Simulation summary

Within r²SCAN, LaSnC [P4/nmm] is found to have a density of 6.167 g/cm^3, a mean NN distance of 2.677 angstrom, a cell length a of 3.946 angstrom, a length of lattice vector c of 9.326 angstrom and a ⟨d⟩ from the C site to its 4 NNs of 2.475 angstrom.

Within r²SCAN, the La-Sn compound LaSn₂ [No. 141] is found to have a density of 6.721 g/cm^3, a mean NN distance of 3.055 angstrom, a cell length a of 4.446 angstrom, a length of lattice vector c of 18.82 angstrom and a ⟨d⟩ from the Sn site to its 3 NNs of 2.873 angstrom.

Within GGA-PBEsol, CsRbPb2I6 [Pmn21] is found to have a density of 5.410 g/cm^3, a mean NN distance of 3.285 angstrom, a cell length a of 4.744 angstrom, a unit cell dimension b of 10.34 angstrom, a length of lattice vector c of 17.45 angstrom and an average distance d_avg from Cs to the 9 nearest atoms of 3.928 angstrom.

HgGeCl₆ [No. 148] was studied in r²SCAN, where its density equals 4.240 g/cm^3, its mean NN distance equals 2.364 angstrom, its cell length a equals 6.223 angstrom, its length of lattice vector c equals 17.02 angstrom and its ⟨d⟩ from the Ge site to its 6 NNs equals 2.316 angstrom.

Within r²SCAN, the potassium niobium sulfide KNbS₃ [No. 148] is found to have a density of 2.945 g/cm^3, a mean NN distance of 2.532 angstrom, a cell length a of 6.602 angstrom, a length of lattice vector c of 20.45 angstrom and a ⟨d⟩ from the S site to its 2 NNs of 2.463 angstrom.

Pt2CuZn [Cmmm] was studied in r²SCAN, where its density equals 15.64 g/cm^3, its mean NN distance equals 2.640 angstrom, its cell length a equals 5.632 angstrom, its unit cell dimension b equals 6.908 angstrom, its length of lattice vector c equals 2.833 angstrom and its ⟨d⟩ from the Cu site to its 12 NNs equals 2.701 angstrom.

YAu3P [I4mm] was studied in GGA-PBEsol, where its density equals 12.44 g/cm^3, its mean NN distance equals 2.553 angstrom, its cell length a equals 4.065 angstrom, its length of lattice vector c equals 11.49 angstrom and its average distance from the Au site to its first coordination shell equals 2.493 angstrom.

As measured, unstrained MgO (Fm-3m) has a density of 3.58 g/cm³ (Irtran 5). the magnesium oxide MgO [No. 225] (uniaxial [001] strain of -1%) was studied in r²SCAN, where its density equals 3.646 g/cm^3, its mean NN distance equals 2.076 angstrom, its minimum distance from O to its nearest neighbors equals 2.076 angstrom, its longest O–X distance (X = first-shell neighbor) equals 2.103 angstrom and its mean ε_trans equals 0.242 %.

ZrWGe [P-62m] was studied in r²SCAN, where its density equals 11.06 g/cm^3, its mean NN distance equals 2.673 angstrom, its cell length a equals 7.141 angstrom, its length of lattice vector c equals 3.547 angstrom and its ⟨d⟩ from the Zr site to its 13 NNs equals 3.039 angstrom.

Within r²SCAN, ordered PbSe₀.₇₅S₁.₂₅ [No. 8] is found to have a density of 6.127 g/cm^3, a mean NN distance of 2.720 angstrom, a cell length a of 13.32 angstrom, a unit cell dimension b of 7.880 angstrom, a length of lattice vector c of 7.685 angstrom and a β angle of the conventional unit cell of 124.6 degrees.

Within r²SCAN, fluorite-type PtGa2 [Fm-3m] (+1% uniaxial strain along [001]) is found to have a density of 10.63 g/cm^3, a mean NN distance of 2.570 angstrom, a minimum distance from Pt to its nearest neighbors of 2.570 angstrom, a longest Pt–X distance (X = first-shell neighbor) of 2.570 angstrom and a mean ε_trans of -0.453 %.

Within r²SCAN, the chromium copper telluride CrCuTe₄ [No. 10] is found to have a density of 6.410 g/cm^3, a mean NN distance of 2.655 angstrom, a cell length a of 5.645 angstrom, a unit cell dimension b of 3.970 angstrom, a length of lattice vector c of 7.238 angstrom and a β angle of the conventional unit cell of 91.26 degrees.

Within HSE, the lithium cadmium gallium oxide LiCd₂GaO₄ [No. 121] is found to have a density of 5.581 g/cm^3, a mean NN distance of 1.968 angstrom, a cell length a of 4.793 angstrom, a length of lattice vector c of 9.468 angstrom and a ⟨d⟩ from the Cd site to its 4 NNs of 2.177 angstrom.

As measured, BTaO4 (behierite, I41/amd) has a density of 7.86 g/cm³. Within HSE, BTaO₄ [No. 216] is found to have a density of 3.898 g/cm^3, a mean NN distance of 1.518 angstrom, a cell length a of 7.582 angstrom and a ⟨d⟩ from the Ta site to its 4 NNs of 1.827 angstrom.

Within r²SCAN, SiGeSe₄O₁₂ [No. 2] is found to have a density of 4.113 g/cm^3, a mean NN distance of 1.727 angstrom, a cell length a of 4.993 angstrom, a unit cell dimension b of 6.838 angstrom, a length of lattice vector c of 7.198 angstrom and an average distance d_avg from Ge to the 6 nearest atoms of 1.887 angstrom.

Within r²SCAN, the calcium scandium aluminum oxide CaSc₂AlO [No. 123] is found to have a density of 3.139 g/cm^3, a mean NN distance of 2.424 angstrom, a cell length a of 4.442 angstrom, a length of lattice vector c of 4.638 angstrom and a ⟨d⟩ from the Sc site to its 2 NNs of 2.221 angstrom.

Within r²SCAN, AuSn2In [P4/mmm] is found to have a density of 9.518 g/cm^3, a mean NN distance of 3.198 angstrom, a cell length a of 4.701 angstrom, a length of lattice vector c of 4.335 angstrom and a ⟨d⟩ from the Sn site to its 12 NNs of 3.240 angstrom.

HfTiNbZn [P4mm] was studied in GGA-PBEsol, where its density equals 9.276 g/cm^3, its mean NN distance equals 2.790 angstrom, its cell length a equals 3.309 angstrom, its length of lattice vector c equals 6.290 angstrom and its ⟨d⟩ from the Zn site to its 14 NNs equals 3.008 angstrom.

In the lab, Sc2RuIn (P4/mmm) shows a = 3.303, c = 7.052 Å (293 K, diffraction). Sc2RuIn [P4/mmm] was studied in r²SCAN, where its density equals 6.556 g/cm^3, its mean NN distance equals 2.858 angstrom, its cell length a equals 3.280 angstrom, its length of lattice vector c equals 7.201 angstrom and its ⟨d⟩ from the Ru site to its 8 NNs equals 2.772 angstrom.

the Pt-Al-Sn compound Pt₅AlSn [No. 123] was studied in r²SCAN, where its density equals 15.91 g/cm^3, its mean NN distance equals 2.728 angstrom, its cell length a equals 3.930 angstrom, its length of lattice vector c equals 7.574 angstrom and its ⟨d⟩ from the Sn site to its 8 NNs equals 2.726 angstrom.

the Nb-V-Mo compound NbVMo₂ [No. 123] was studied in r²SCAN, where its density equals 8.980 g/cm^3, its mean NN distance equals 2.722 angstrom, its cell length a equals 4.440 angstrom, its length of lattice vector c equals 3.149 angstrom and its ⟨d⟩ from the V site to its 8 NNs equals 2.722 angstrom.

Within r²SCAN, the Hf-Zn-Ni compound HfZnNi [No. 107] is found to have a density of 11.15 g/cm^3, a mean NN distance of 2.632 angstrom, a cell length a of 3.236 angstrom, a length of lattice vector c of 8.604 angstrom and a ⟨d⟩ from the Zn site to its 10 NNs of 2.733 angstrom.

the Sr-Ru-Ga compound SrRu₂Ga₃ [No. 191] was studied in r²SCAN, where its density equals 7.551 g/cm^3, its mean NN distance equals 2.674 angstrom, its cell length a equals 5.700 angstrom, its length of lattice vector c equals 3.899 angstrom and its ⟨d⟩ from the Sr site to its 18 NNs equals 3.399 angstrom.

GaB₃As₄ [No. 164] was studied in GGA-PBEsol, where its density equals 5.257 g/cm^3, its mean NN distance equals 2.206 angstrom, its cell length a equals 3.299 angstrom, its length of lattice vector c equals 13.46 angstrom and its ⟨d⟩ from the B site to its 6 NNs equals 2.440 angstrom.